Calculated properties

[DFT (PBEsol)] ZnMnCd2Te4 (Cm, No. 8): shortest distance from Mn to its first shell of neighbours = 2.673 Å, longest distance from Mn to its first shell of neighbours = 2.717 Å
[DFT (PBE)] Ti3TaSi2Ge2 (Pmmm, No. 47): density of states within about 0.2 eV of the Fermi level = 0.620 states/eV per atom
[DFT-LDA] Ti2AgIn (P4mm), +1% uniaxial strain along [100]: lowest optical phonon at the zone centre (negative if imaginary) = 120.5 cm⁻¹
[DFT (PBEsol)] ordered W0.5Mo0.5Se2, 2D sheet, uniaxial strain of +0.8% parallel to the shortest primitive vector: transverse strain in the plane = -0.157 %
[DFT (PBE)] FeAlBi2O6 (R3, No. 146) (remark: doubtful): mean electron effective mass = 8.00 electron masses
[TPSS] AlAg2Li (Pm-3m, No. 221) (remark: doubtful): density of states within about 0.4 eV of the Fermi level = 0.296 states/eV per atom
[PET-OMat-S+D3(BJ) (machine-learned potential)] Y4Sb2S3 (P-43m): formation energy = -1.04 eV per atom
[PET-OMat-S+D3(BJ) (machine-learned potential)] ScSbSe2Te (R3m, No. 160): lowest optical phonon at the zone centre (negative if imaginary) = 53.81 cm⁻¹
[SevenNet-0 (machine-learned potential)] HfZrGeTiO8 (I-4, No. 82): lowest optical phonon at the zone centre (negative if imaginary) = 134.2 cm⁻¹
[MACE-MPA-0+D3(BJ) (machine-learned potential)] Mg2Cd4Se3Te3 (P3m1): elastic constant C44 = 10.52 GPa
[DFT (PBE)] molybdenum(IV) telluride (MoTe2), 2D sheet, +2.4% in-plane biaxial strain: energy relative to the unstrained cell = 12.11 meV/atom, mean in-plane stress, positive in tension = 2.242 N/m
[rev-vdW-DF2] Ge4OS3 (Pm, No. 6), -1.6% axial strain in the [010] direction: volume = 19.8 Å³ per atom
[rSCAN] Ni3ISn2N (R3m, No. 160) (remark: doubtful: it includes the strain energy of another functional's geometry): formation energy = 0.11 eV per atom
[DFT (PBEsol)] TiTaSi (F-43m, No. 216): volume = 18.7 Å³ per atom
[HSE06 hybrid DFT] titanium orthosilicate (TiSiO4) (F-43m, No. 216), using the ZrSiO4 cell parameters: calculated smallest direct gap = 5.126 eV
[DFT (PBE)] 8H-zinc monosulfide, -0.75% axial strain in the [0001] direction: volume = 20.0 Å³ per atom [expt.: unstrained ZnS (8-layer polytype, P63mc): volume 19.71 Å³/atom (diffraction)]